Calculated properties

Task: estimate the HSE06+D3 result for Nb2CS2 (P3m1).
Answer: crystallographic density Dx 5.89 g/cm^3 and energy above the convex hull of competing phases 30 meV per atom

Q: What does PBEsol give for Pb5InTe4 (I4/mmm, #139)?
A: The crystallographic density Dx is 8.44 g/cm^3, the energy above the convex hull of competing phases is 80 meV per atom and the N(EF) is 0.36 per eV per atom.

Q: What does r²SCAN give for LaYB4C4 (P4/mbm, #127)?
A: The cell volume per atom is 10.9 Å^3/atom.

Q: What does r2SCAN+rVV10 give for LiBeP (R3m, #160)?
A: The bulk modulus B0 is 80 GPa.

Q: What does r2SCAN+rVV10 give for HfSn2S4 (Pnma, #62)?
A: The calculated Eg (direct) is 1.13 eV.

Task: estimate the evGW0 from r2SCAN result for ZnGa2GeN4 (Pmn21, #31).
Answer: minimum direct band gap (evGW0) 3.64 eV
In the lab, ZnGa2GeN4 (alloy, P63mc) shows a band gap of 3.02 eV.

Q: What does Meep, on r2SCAN give for KMo3S3 (P63/m, #176)?
A: The wire-grid polarizer extinction ratio at 193 nm is 21.1 dB and the wire grid polarizer transmission (193 nm) is 29 %.

Task: estimate the HSE06, with r2SCAN's spin-orbit correction result for BaCdZnAs2 (Pnma, #62) (wavelength: 940, thickness: 600, diameter: 5, bias: 1.2, gap: HSE06, bands: hse06).
Answer: calculated photodiode band gap 0.94 eV

Q: What does r2SCAN+rVV10 give for AgScS2 (Fd-3m, #227)?
A: The crystallographic density Dx is 4.71 g/cm^3 and the cohesion energy is 4.79 eV atom⁻¹.

Task: estimate the HSE06 result for ZnBeTe2 (R3m, #160).
Answer: calculated Eg (direct) 2.97 eV

Task: estimate the r²SCAN result for the (213) facet of YPaO4 (I41/amd, #141).
Answer: γ_surf 1.17 J m-2

Task: estimate the r²SCAN result for the (110) facet of ReRu2Al3Ge2 (P4/mmm, #123).
Answer: work function 4.54 eV

Task: estimate the r²SCAN result for the (011) facet of orthorhombic platinum monogermanide.
Answer: work function 4.80 eV

Task: estimate the r²SCAN result for the (10-12) facet of Zr6BeB11 (P-62m, #189).
Answer: γ_surf 3.43 J m-2

Q: What does r2SCAN+rVV10 give for Cs2Au2Cd (Immm, #71)?
A: The E_f is -0.23 eV atom⁻¹.

Q: What does r2SCAN+U give for BaCu2GeO4 (I41/acd)?
A: The cell volume per atom is 16.0 Å^3/atom.

Q: What does r2SCAN, of the electrons alone, at long wavelengths give for La2HfTiO7 (Ima2, #46)?
A: The double refraction is 0.011 and the RI is 2.175.

Q: What does r²SCAN give for VMnCo4Ge2 (Amm2, #38)?
A: The crystallographic density Dx is 8.58 g/cm^3, the energy above the convex hull of competing phases is 62 meV per atom, the cohesion energy is 4.54 eV atom⁻¹ and the N(EF) is 0.30 per eV per atom.

Task: estimate the r2SCAN+D4 result for BiAsO3 (Pc, #7).
Answer: low-frequency dielectric constant 16.1

Q: What does r2SCANh give for ordered Mg1.5Cd0.5Zn2Si3As6S (P1, #1)?
A: The calculated electronic band gap Eg with SOC included is 2.32 eV and the energy above the convex hull of competing phases is 42 meV per atom.

Task: estimate the r²SCAN result for SrWO4 (P21/c).
Answer: calculated bandgap 5.29 eV

Task: estimate the r2SCAN+U result for Mg3FeAlGeO8 (R3m).
Answer: maximum on-site magnetic moment 3.77 Bohr magnetons, saturation magnetisation μ_0M_s 0.00 T and energy of the lowest non-ferromagnetic order relative to the ferromagnetic state -13 meV per magnetic atom

Q: What does r²SCAN give for B2CN (Pmma, #51)?
A: The Fermi velocity (RMS average) is 10.43 10⁵ m/s, the ωp,a is 7.22 eV, the ωp,b is 6.63 eV and the plasma frequency ωp along c is 1.14 eV.

Q: What does r²SCAN give for HgBe4Te4S (R3m, #160)?
A: The E_f is -0.45 eV atom⁻¹.

Task: estimate the r2SCAN+rVV10 result for HOF (P212121, #19).
Answer: magnetic moment per atom 0.00 μ_B/atom

Q: What does HSE06 with spin-orbit coupling give for GaOCl (gallium oxychloride) (Pca21, #29)?
A: The valence-band-edge valley splitting calculated with HSE06 is 0.000 meV.

Q: What does r2SCAN+rVV10 give for Sm2Hg2W3O12(SO4) (P1, #1)?
A: The cell volume per atom is 14.3 Å^3/atom.

Q: What does r²SCAN give for the (102) facet of Mg5Ag2Sb4 (I-4, #82)?
A: The γ_surf is 0.49 J m-2.

Task: estimate the vdW-DF3-opt2 result for rhombohedral molybdenum disulfide.
Answer: E_f -0.97 eV atom⁻¹
Experiment gives MoS2 (P63/mmc) a formation enthalpy of -64.96 kcal/mol.

Q: What does G0W0 with spin-orbit coupling give for Ba3SiO5 (tribarium silicate) (I4/mcm, #140)?
A: The calculated bandgap is 5.71 eV.

Task: estimate the HSE06 result for YOI (P4/nmm).
Answer: calculated bandgap 4.43 eV

Q: What does r2SCAN+D4 give for Ho3N2 (P-3m1)?
A: The E_f is -1.65 eV atom⁻¹.